DFT results

PBEsol predicts that a (0001) slab of Au$_2$In$_3$ (space group #194) (film 19.9 angstroms in thickness) (remark: doubtful) has a density of states within about 0.2 eV of the Fermi level of 0.423 states/eV per atom. PBEsol predicts that BaMnP$_2$S$_8$ (space group #147) has a net magnetic moment of 0.2 μB/atom. When LiCN (Pnma) is measured, the volume is 17.69 Å³/atom (diffraction). HSE06 predicts that LiCN (space group Pnma) has a volume of 18 Å³/atom. PBEsol gives BeZn$_4$S$_5$ (space group #119) a mean electron effective mass of 0.21 m_e. r2SCAN predicts that Hf$_2$TaNb$_3$W$_2$Si$_4$ (space group #6) has a mean distance from Ta to its 15 nearest neighbours of 3.029 Å and a mean distance from Nb to its 15 nearest neighbours of 3.030 Å. r2SCAN+SOC gives Hf$_5$TiNbN$_7$ (space group #160) (remark: doubtful: it includes the strain energy of another functional's geometry) a formation energy of -1.8 eV/atom. r2SCAN0 gives Se substituting for Br (site 2 of 2) in Fr5AuBr4 (space group Fmmm) (1 in 12) a theoretical gap between filled and empty levels of 1.787 eV, a net spin moment of the cell of 1 μB and a largest spin moment on one atom of 0.887 μB. PBEsol gives a (11-20) slab of CeAgGe (space group #186) (film 6.7 angstroms in thickness) a largest spin moment on one atom of 0.821 μB.